Calculated properties

[PBE+U] FeMn3O7Si [P63, #173]: net magnetization = 1.58 μ_B/atom
[PW91] CoMnNi2 [Pmmm, #47], +1% uniaxial strain along [001], other dimensions held: net magnetization = 0.00 μ_B/atom
[PBE] Co2CuRu3 [Pm, #6]: net magnetization = 0.48 μ_B/atom
[PBEsol] D03 Fe3Ga [Fm-3m]: net magnetization = 1.53 μ_B/atom
[r2SCAN] S8Se2Sn3V2 [P3m1, #156], -3% biaxial strain in the (0001) plane: net magnetization = 0.14 μ_B/atom
[rev-vdW-DF2] AsCoO2S [Pmm2, #25], at 4.5 GPa: net magnetization = 0.00 μ_B/atom
[PW91] Co2Fe [I4/mmm, #139]: net magnetization = 1.91 μ_B/atom
[r2SCAN] B4Fe3LaO12 [C2, #5]: net magnetization = 0.25 μ_B/atom
[LAK] MnP-type FeAs [Pnma], +0.75% biaxial strain in the (100) plane: net magnetization = 0.00 μ_B/atom
[PBE] CoMnO6Y2 [P-6m2, #187] (remark: not the ground state): net magnetization = 0.57 μ_B/atom
[PBE+U] Co2MgO6Sn [Amm2, #38]: net magnetization = 0.00 μ_B/atom
[PW91] Al3Co4Fe [Im-3m, #229]: net magnetization = 0.63 μ_B/atom
[r2SCAN] O8Ti2VW [Pm, #6]: net magnetization = 0.17 μ_B/atom
[PBEsol] B4CdFe4Pb [Cmmm, #65], at 16 GPa: net magnetization = 0.38 μ_B/atom
[PBEsol] spinel dicobalt silicate, +1.6% biaxial strain in the (110) plane: net magnetization = 0.86 μ_B/atom
[r2SCAN] Bi2FeO6Ru [R3, #146], +1.5% uniaxial strain along [0001]: net magnetization = 0.41 μ_B/atom
[PBE+U] Ag3Cr2NiO6 [C2/m, #12]: net magnetization = 0.58 μ_B/atom
[PBE+U] VSe (vanadium(II) selenide) [Cmcm, #63]: net magnetization = 0.00 μ_B/atom
[r2SCAN] CoMnO8V4 [I-4, #82]: net magnetization = 0.00 μ_B/atom
[LDA] Cl8CoLi6 Suzuki phase, -0.8% biaxial strain in the (111) plane: net magnetization = 0.20 μ_B/atom
[PBEsol] CoCuNi2 [P2/m, #10], -2.4% uniaxial strain along [010], other dimensions held: net magnetization = 0.66 μ_B/atom
[WC] F5O7V6 [Amm2, #38], Amm2 order with 60% unlike pairs: net magnetization = 0.61 μ_B/atom
[PW91] Fe3ZnC [Pm-3m]: net magnetization = 0.81 μ_B/atom
[HSE06] HfO6RuSn2 [P4/mmm, #123], on the lattice of Sn2HfZrO6: net magnetization = 0.21 μ_B/atom
[r2SCAN] K2Ni3O6Rb2 [C2/m, #12]: net magnetization = 0.15 μ_B/atom
[r2SCAN] HfO4V [Pc, #7], spins alternating (001) planes: net magnetization = 0.00 μ_B/atom
[SCAN] L12 Co3Ti [Pm-3m, #221] (remark: doubtful): net magnetization = 0.73 μ_B/atom
[AM05] B2Fe5Si [I4/mcm, #140], -2.4% biaxial strain in the (001) plane: net magnetization = 1.04 μ_B/atom [observed: B2Fe5Si (I4/mcm): net moment 1.13 μB/atom (at 5 K, from the magnetisation in 5 T, on a polycrystal)]
[LAK] SmO [Fm-3m], at 12 GPa: net magnetization = 2.94 μ_B/atom
[PBEsol] LaMnSi2 [Cmcm, #63], -2% biaxial strain in the (100) plane: net magnetization = 0.44 μ_B/atom [observed: LaMnSi2 (Cmcm): net moment 0.45 μB/atom (extrapolated to infinite field, at 4.2 K, by magnetic measurements, on a polycrystal)]
[PBEsol] Cl2I2MnPb, free-standing 2D crystal, +1.2% biaxial strain in its plane: net magnetization = 0.83 μ_B/atom
[PBE+U] CoF6KV [C2/c, #15]: net magnetization = 0.00 μ_B/atom